Calculated properties

We ran r2SCAN+rVV10 on Be7O4N2 (space group P63/mmc) and found that its volume per atom is 7 Å³ per atom.
We ran r²SCAN on Mg4BeSi5F30 (space group R-3) and found that its volume per atom is 11 Å³ per atom.
We ran r²SCAN on Rb3K11(Se3)(PO4)4 (space group P1) and found that its volume per atom is 20 Å³ per atom.
We ran r2SCAN+rVV10 on AlTiNS2 (space group P-6m2) and found that its volume per atom is 16 Å³ per atom.
We ran r²SCAN on Nd2Mn2AlGeSi2 (space group Amm2) and found that its volume per atom is 20 Å³ per atom.
When NiRhTe4 (space group P2_1/c) is calculated with r²SCAN, the volume per atom is 23 Å³ per atom.
When Ba3Y2P4 (space group I4/mmm) is calculated with r²SCAN, the volume per atom is 30 Å³ per atom.
We ran r2SCAN+rVV10 on LaTeSO6 (space group C2/m) and found that its volume per atom is 15 Å³ per atom.
When Ta2Ir5Si (space group P-62m) is calculated with r²SCAN, the volume per atom is 15 Å³ per atom.
When Ti3WN6 (space group R-3m) is calculated with r²SCAN, the volume per atom is 13 Å³ per atom.
Experimentally, Na2Se (Fm-3m) has a volume of 26.31 Å³/atom (diffraction). When antifluorite Na2Se (space group Fm-3m) is calculated with SCAN, the volume per atom is 25 Å³ per atom.
We ran r²SCAN on TaIrGe (space group F-43m) and found that its volume per atom is 18 Å³ per atom.